First-principles data

DD-r2SCANH gives chalcopyrite AgAlSe2 [I-42d] a calculated widest gap near the Fermi level of 2.594 eV and a calculated gap between filled and empty levels of 2.594 eV. Experimentally, it has a band gap of 2.55 eV.